According to MS0, Sn₆SiC in P3m1 has a mean atomic volume of 28 A^3/atom. At the r2SCAN level, HfNb₃CN₃ in P3m1 shows a resistivity ρ at 300 K of 51 μΩ-cm. At the OFR2 level, BaHN in I4mm shows a hole effective mass (harmonic mean over directions) of 0.756 m_0. At the r2SCAN+rVV10 level, Pb₂CdO₂I₂ in C2/m (remark: doubtful) shows an electron effective mass of 0.44 m_0. According to PBEsol, LiNbO3-type ZnGeO₃ has a static k value of 19. At the r2SCAN level, Cu2Al2SeS3 in Pm shows an electron effective mass of 0.70 m_0. According to r2SCAN, Pb3Ge2S2Se3 in R3m has a hole effective mass (harmonic mean over directions) of 0.190 m_0. In the lab, unstrained BaSi2 (P-3m1) shows a volume of 25.20 Å³/atom (diffraction). According to PBEsol, trigonal BaSi₂ in P3̄m1 (+0.75% isotropic strain within the (101̄0) plane) has a mean atomic volume of 25 A^3/atom. At the r2SCAN level, γ′-Ni3Al in Pm-3m (+1.6% biaxial strain in the (001) plane, other dimensions held) shows a lowest Γ-point phonon frequency excluding acoustic modes (imaginary reported as negative) of 204.0 1/cm. At the SevenNet-0 (machine-learned potential) level, V₂CGa in R3̄m shows a mean atomic volume of 12 A^3/atom. At the r2SCAN level, ZrRhPdCu in Pmmm (in the unit cell of ZrRhPdAu) shows a lowest Γ-point phonon frequency excluding acoustic modes (imaginary reported as negative) of 109.9 1/cm. At the LAK level, ordered Mg₀.₅Zn₀.₅Te in P4̄m2 (remark: doubtful: it includes the strain energy of another functional's geometry) shows a heat of formation of -0.8 eV atom⁻¹. At the GLLB-SC level, CaBiSe3 in C2/m shows a calculated smallest direct gap of 2.251 eV. According to SCAN, ordered CdS₀.₅Se₀.₅ in I4̄2d (remark: doubtful: it includes the strain energy of another functional's geometry) has a total energy with respect to the P4̄m2 structure of -3.09 meV per atom. Experimentally, PtGe (Pnma) has a formation enthalpy of -90.79 kJ/mol (direct synthesis calorimetry). According to PBEsol, PtGe in P213 has a heat of formation of -0.3 eV atom⁻¹. According to BEEF-vdW, Mo₂Zn₂C in P6₃/mmc has a mean atomic volume of 15 A^3/atom. At the SevenNet-0 (machine-learned potential) level, ZnSnS₃ in R3̄ (remark: doubtful: it relaxed to a cell whose proportions differ from the given one's by over 8%) shows a Voigt–Reuss–Hill shear modulus of 8.83 GPa, a Hill Young's modulus EH of 23.00 GPa, an elastic modulus C11 of 89.33 GPa, an elastic modulus C12 of 40.13 GPa, an elastic modulus C13 of 2.58 GPa and an elastic modulus C33 of 8.34 GPa. Measurements on SrBi2O6 (P-31m) find an optical gap of 2.0 eV (diffuse reflectance). At the HSE06 level, SrBi₂O₆ in P3̄1m shows a calculated band-gap energy of 2.9 eV. According to r2SCAN, ordered Hg₀.₅Zn₀.₅Te in P3m1 has a lowest Γ-point phonon frequency excluding acoustic modes (imaginary reported as negative) of 17.09 1/cm. At the HSE06 level, Ca₅VO₆ in C2/m (-1% axial strain in the [010] direction) (remark: not the ground state) shows a total magnetic moment per atom of 0.2 μB/atom. At the PBEsol level, WPt₂ in Immm shows a mean atomic volume of 15 A^3/atom. At the HSE06+D3 level, ordered Zr₀.₅Ti₀.₅F₂ in Pm shows a maximum zone-centre phonon frequency ω_max of the modelled cell of 524.3 1/cm and an E_mix (ref. TiF₂ and ZrF₂, both R3m) of 16.95 meV per atom. According to optPBE-vdW, Na₂HPS₄ in Cm has a hole effective mass (harmonic mean over directions) of 1.487 m_0 and a maximum zone-centre phonon frequency ω_max of the modelled cell of 2416 1/cm. According to PBEsol, Cu₅Ge in R32 (+2.4% isotropic strain within the (0001) plane) has a near-Fermi-level density of states (DOS, window half-width ≈ 0.2 eV) of 0.308 states/eV per atom, an energy relative to the unstrained structure of 11.03 meV per atom and a mean in-plane stress σ∥ (positive = tensile) of 5.747 GPa. According to Stillinger-Weber (force field), CdHgZn₂Te₄ in Amm2 (remark: without LO-TO splitting) has a highest phonon wavenumber at q = 0 (without LO–TO splitting) of 261 1/cm. At the AM05 level, MnFe3Al6 in Amm2 shows a total magnetic moment per atom of 0.2 μB/atom. According to GFN1-xTB (tight binding), ordered Sn₀.₂₅Si₀.₂₅Ge₀.₅ in R3m (+1.5% isotropic strain within the (0001) plane) has a mean atomic volume of 26 A^3/atom. At the r2SCAN+D4 level, Cd2SiS4 in I-42m (+2% uniaxial strain along [100]) shows a calculated band-gap energy of 2.5 eV. According to HSE06, K₂PbSnP₂ in P3m1 has a calculated band-gap energy of 1.1 eV. According to SevenNet-l3i5 (machine-learned potential), Ga₄Sn₃GeSe₄ in Cm (remark: doubtful: it includes the strain energy of another functional's geometry) has an E_mix (ref. GaGeSe and GaSnSe, both R3̄m) of 5.428 meV per atom. According to vdW-DF3-opt2, AgPS3 in Immm has a heat of formation of -0.1 eV atom⁻¹. At the MGGAC level, FePtNi₁₀ in C2/m shows a total magnetic moment per atom of 0.9 μB/atom.